Simulation summary

Pb2Ti3O8 (C2/m) was studied in MACE-MPA-0 (machine-learned potential), where its shear modulus (VRH average) equals 36.68 GPa, its E_VRH equals 97.74 GPa, its polycrystalline Poisson's ratio ν (Hill average) equals 0.332, its polycrystalline longitudinal elastic wave velocity v_l equals 4.850 km/s, its aggregate shear-wave velocity V_S equals 2.431 km/s and its Debye temperature Θ_D from the average sound velocity equals 335.9 K.

Hg substituting for Zn (site 5 of 5) in CdZn5Se4Te2 (Cm) (1 in 15) was studied in LDA (remark: doubtful: it includes the strain energy of another functional's geometry), where its substitutional energy equals 0.9 eV.

Ir2NiGe4 (C2/m) was studied in HSE (remark: doubtful: it includes the strain energy of another functional's geometry), where its formation energy per atom equals -0.3 eV/atom.

a NbCoP(100) slab (Pnma) (12.1 Å slab) was studied in MS-PBEl, where its DOS near E_F (about ±0.2 eV) equals 0.843 states/eV per atom.

Within optB88-vdW, chlorine substituting for selenium (site 2 of 2) in NbW3S6Se2 (P3m1) (sublattice concentration 1/8) is found to have a DOS near E_F (about ±0.4 eV) of 0.299 states/eV per atom.

Within r²SCAN, cadmium substituting for indium (site 2 of 4) in In4AlAsSb4 (P1) (sublattice concentration 1/12) (remark: doubtful) is found to have a substitutional energy of 0.6 eV.

A neutral platinum-site vacancy (site 2 of 3) in BaPt3 (C2/m) (Pt-rich limit, 36-atom supercell) was studied in HSE (remark: doubtful: it includes the strain energy of another functional's geometry), where its formation energy equals 0.7 eV.

Within GGA-PBEsol, a Hf5Co4Pd(101) slab (P4/mmm) (9.2 Å slab) is found to have a specific surface energy of 2.4 J m⁻².

Strontium substituting for barium in BaNi3Ga2 (P-1) (sublattice concentration 1/4) was studied in r²SCAN (remark: doubtful: the cells may differ in a second way, such as a distortion that only some of them made, so their differences needn't come from the stated change), where its cell length c equals 8.078 Å.

Nickel substituting for chromium in chromium antimony triselenide (CrSbSe3) (Pnma) (sublattice concentration 1/8) was studied in HSE, where its theoretical largest energy gap near the Fermi level equals 0.590 eV, its theoretical energy separation between the highest filled and lowest empty states equals 0.256 eV, its net spin magnetic moment per cell equals 22 μB and its largest local spin magnetic moment μ_spin equals 3.163 μB. When undoped CrSbSe3 (Pnma) is measured, the band gap is 0.7 eV (polycrystal, resistivity against temperature).

Within HSE12s, PtNi6AgAl8 (Cmmm) is found to have a DOS near E_F (about ±0.4 eV) of 0.280 states/eV per atom.

a Nb4VC5(110) slab (C2/m) (11.8 Å slab) was studied in HSEsol, where its DOS near E_F (about ±0.2 eV) equals 0.243 states/eV per atom.